First-principles data

crystal & space group & case & method & result & expt. \\
\hline
GaAlS3 & Cc & - & HSE06 & theoretical minimum direct band gap 3.42 eV; volumetric mass density 2.89 g/cm^3; energy relative to the most stable decomposition products 22 meV/atom & - \\
Mn$_{2}$MgSr$_{2}$As$_{2}$O$_{2}$ & No. 139 & - & r2SCAN & theoretical minimum direct band gap 1.09 eV & - \\
NbZrCuO$_{5}$ & No. 14 & spin polarization neglected & r2SCAN+rVV10 & theoretical minimum direct band gap 1.72 eV & - \\
akimotoite (MgSiO3) & R-3 & - & HSE06 & theoretical minimum direct band gap 8.27 eV & MgSiO3 (enstatite, Pbca): band gap = 8.8 eV (300 K, normal-incidence specular reflectance) \\
AlCdBaF$_{7}$ & No. 64 & - & r2SCAN & theoretical minimum direct band gap 5.75 eV & - \\
ordered Cd$_{0.75}$Zn$_{0.25}$O & No. 166 & - & HSE06 & theoretical minimum direct band gap 1.22 eV & Cd0.75Zn0.25O (alloy, Fm-3m): optical gap = 2.8 eV \\
CoO$_{2}$H & No. 60 & - & HSE06 & theoretical minimum direct band gap 3.82 eV & - \\
Ba4CoS5 & P21/c & - & r2SCAN & theoretical minimum direct band gap 0.61 eV & - \\
MoGa$_{2}$O$_{5}$ & No. 13 & - & r2SCAN & theoretical minimum direct band gap 0.30 eV & - \\
TlPb2BiO4 & Pmn21 & - & HSE06 & theoretical minimum direct band gap 2.90 eV & - \\
SnWO4 & Pnna & - & r2SCANh & theoretical minimum direct band gap 2.21 eV; theoretical E$_{g}$^SOC 2.10 eV; volumetric mass density 7.40 g/cm^3; energy relative to the most stable decomposition products 7 meV/atom & band gap = 1.7 eV (α, orthorhombic); SnWO4 (β, P213): optical gap = 2.91 eV (powder, microcubes) \\
RuGaSrO$_{5}$ & No. 15 & - & HSE06 & theoretical minimum direct band gap 2.46 eV & - \\
MoAgCsS$_{4}$ & No. 3 & - & HSE06 & theoretical minimum direct band gap 1.98 eV & - \\
PdFeBi$_{2}$O$_{6}$ & No. 2 & - & r2SCAN+U+rVV10 & theoretical minimum direct band gap 0.27 eV & - \\
ordered In$_{0.5}$Al$_{0.5}$Se & No. 140 & - & HSE06 & theoretical minimum direct band gap 0.28 eV & - \\
V$_{2}$NaO$_{4}$ & No. 63 & - & HSE06 & theoretical minimum direct band gap 1.11 eV & - \\
TiAlCo$_{3}$O$_{8}$ & No. 166 & - & HSE06 & theoretical minimum direct band gap 2.70 eV; volumetric mass density 5.20 g/cm^3; energy relative to the most stable decomposition products 181 meV/atom & - \\
Al$_{2}$NiGeO$_{6}$ & No. 146 & - & HSE06 & theoretical minimum direct band gap 5.25 eV; volumetric mass density 5.22 g/cm^3; energy relative to the most stable decomposition products 54 meV/atom & - \\
LiAgBeSiS4 & Pc & - & r2SCANh & theoretical minimum direct band gap 4.38 eV; volumetric mass density 3.14 g/cm^3 & - \\
MnSn(OH)6 & R-3 & - & HSE06 & theoretical minimum direct band gap 3.33 eV & - \\
Co$_{2}$Bi$_{2}$O$_{5}$ & No. 139 & - & r2SCAN+U+rVV10 & theoretical minimum direct band gap 1.98 eV & - \\
beta-FeKSiO$_{4}$ & - & - & r2SCAN+U & theoretical minimum direct band gap 3.45 eV & - \\
V$_{4}$KS$_{8}$ & No. 187 & - & r2SCAN & theoretical minimum direct band gap 0.31 eV & - \\
Be$_{2}$CON$_{2}$ & No. 62 & - & r2SCAN+rVV10 & theoretical minimum direct band gap 2.91 eV & - \\
In2UO6 & P321 & - & HSE06 & theoretical minimum direct band gap 3.88 eV & - \\
c-Zr3N4 & I-43d & - & HSE06 & theoretical minimum direct band gap 1.56 eV & band gap = 1.6 eV (cubic Th3P4 type, direct; spectroscopy combined with theory, soft X-ray spectroscopy) \\
TeO$_{2}$ & No. 122 & - & HSE06 & theoretical minimum direct band gap 3.31 eV & TeO2 (alpha-TeO2 (paratellurite), P41212): smallest direct gap = 3.79 eV (powder, diffuse reflectance spectroscopy) \\
ordered Mg$_{0.75}$Cd$_{0.25}$Te & No. 215 & - & HSE06 & theoretical minimum direct band gap 2.76 eV; theoretical E$_{g}$^SOC 2.47 eV & Mg0.75Cd0.25Te (alloy, F-43m): band gap = 2.8 eV (film) \\
Ni2Al2O5 & Pmma & - & r2SCAN+U & theoretical minimum direct band gap 3.66 eV & - \\
SnAl$_{2}$ZnO$_{6}$ & No. 2 & - & r2SCAN+rVV10 & theoretical minimum direct band gap 3.12 eV & - \\
Al$_{2}$MgSbAsSe$_{4}$ & No. 166 & - & HSE06 & theoretical minimum direct band gap 0.78 eV & - \\
ordered In$_{0.2}$Al$_{0.8}$As & No. 5 & - & r2SCAN+rVV10 & theoretical minimum direct band gap 1.71 eV & - \\